Simulation summary

[SevenNet-l3i5 (machine-learned potential)] cubic HfSiO4 (space group F-43m, no. 216): atomic volume = 23 A^3/atom [measured: HfSiO4 (I41/amd): volume 10.73 Å³/atom (diffraction)]
[r2SCAN+rVV10] orthorhombic ordered In0.6Ga0.4P0.6As0.4 (space group Imm2, no. 44): formation enthalpy = -0.4 eV per atom
[vdW-DF2] tetragonal Cu2AgAl (space group P4mm, no. 99): formation enthalpy = -0.1 eV per atom
[DFT-PBEsol] MgLaNiSi2 (space group I-4m2): elastic tensor component C33 = 171.9 GPa, elastic tensor component C44 = 76.44 GPa, c-axis Drude plasma frequency = 3.123 eV, direction-averaged ρλ = 21.17 10⁻¹⁶ Ω m², in-plane ρ0 × λ (⊥ c) = 20.00 10⁻¹⁶ Ω m², ρ0λ along c = 23.95 10⁻¹⁶ Ω m²
[BEEF-vdW] TiVMoTe6 (space group Cm): formation enthalpy = -0.3 eV per atom
[DFT-HSE06] tetragonal SnIn2ZnAs4 (space group I-42m, no. 121), at the lattice parameters of ZnIn2SnP4: calculated minimum direct energy gap = 1.062 eV
[DFT-HSE06] ScCd3AlO6 (space group R3m), at 4 GPa: calculated minimum direct energy gap = 2.248 eV
[DFT-PBEsol] monoclinic InTl2K3I6 (space group Cm, no. 8): longitudinal wave velocity of the polycrystalline aggregate = 2.191 km/s, transverse acoustic velocity vT in polycrystalline form = 1.110 km/s, θD from the mean sound velocity = 106.4 K
[DFT-r2SCAN] trigonal HgYCsBr6 (space group P312, no. 149), at a pressure of 2 GPa (remark: without LO-TO splitting): ω_max(Γ) = 208 cm^-1
[MACE-MPA-0 (machine-learned potential)] hexagonal NiTaGe (space group P-6m2, no. 187): bulk modulus = 232 GPa
[DFT-PBEsol] triclinic HgCd3Zn2O6 (space group P1, no. 1): modulus of rigidity (Hill average) = 19.11 GPa, isotropic Young's modulus in the Voigt–Reuss–Hill (VRH) scheme = 54.29 GPa, max. Γ phonon freq. (computed cell) = 502.1 cm^-1, formation energy referenced to the Cc phases of ZnCd2O3 and ZnHg2O3 = 0.485 meV atom⁻¹, VRH Poisson's ratio = 0.421, longitudinal wave velocity of the polycrystalline aggregate = 4.401 km/s
[MACE-MPA-0 (machine-learned potential)] orthorhombic RhGeO4 (space group Cmmm, no. 65), uniaxially strained by +2% along [010] (remark: without LO-TO splitting): ω_max(Γ) = 650 cm^-1
[MS-PBEl] cubic ordered Sc3Ta0.5Nb0.5O (space group Fm-3m, no. 225): density of electronic states g(E) within roughly 0.4 eV on either side of the Fermi level = 1.126 states/eV per atom
[rSCAN] tetragonal Ti3Ta (space group I4/mmm, no. 139): density of electronic states g(E) within roughly 0.2 eV on either side of the Fermi level = 1.471 states/eV per atom, mean carrier speed at the Fermi energy = 3.154 10⁵ m/s
[DFT-PBEsol] trigonal Mo3Nb2HfN6 (space group P312, no. 149) (remark: without LO-TO splitting): ω_max(Γ) = 599 cm^-1
[r2SCAN+SOC] Pb3Hg2ZnS6 (space group P3m1): hole effective mass (harmonic mean over directions) = 0.566 m₀
[r2SCAN+rVV10] trigonal ordered Zr0.5Ti0.5Se1.5Te0.5 (space group P3m1, no. 156): formation enthalpy = -1.3 eV per atom
[PET-OMAD-S (machine-learned potential)] Rb3I2Cl (space group Cmcm): modulus of rigidity (Hill average) = 5.07 GPa, isotropic Young's modulus in the Voigt–Reuss–Hill (VRH) scheme = 13.20 GPa, max. Γ phonon freq. (computed cell) = 100.9 cm^-1, formation energy referenced to the P63/mmc phases of RbI and RbCl = 17.78 meV atom⁻¹, VRH Poisson's ratio = 0.302, longitudinal wave velocity of the polycrystalline aggregate = 2.275 km/s
[DFT-HSE06] tetragonal ordered Ta0.5Nb0.5Ni2Al3 (space group I4/mmm, no. 139): formation enthalpy = -0.6 eV per atom
[PET-OMat-S+D3(BJ) (machine-learned potential)] monoclinic VSeBr (space group P21/m, no. 11), at a pressure of 6 GPa (remark: doubtful: it relaxed to a cell whose proportions differ from the given one's by over 8%): atomic volume = 18 A^3/atom
[MACE-MPA-0+D3(BJ) (machine-learned potential)] orthorhombic Cd3Be2STe4 (space group Imm2, no. 44), at a pressure of 6 GPa: atomic volume = 24 A^3/atom
[DFT-PBEsol] Hf3VC4 (space group Pm-3m): bulk modulus = 256 GPa
[optB88-vdW] trigonal TiZrHfS6 (space group P312, no. 149): hole effective mass (harmonic mean over directions) = 0.630 m₀
[rVV10] PtSSe (space group C2/m): lowest ω_opt(Γ) (< 0 if imaginary) = 93.64 cm^-1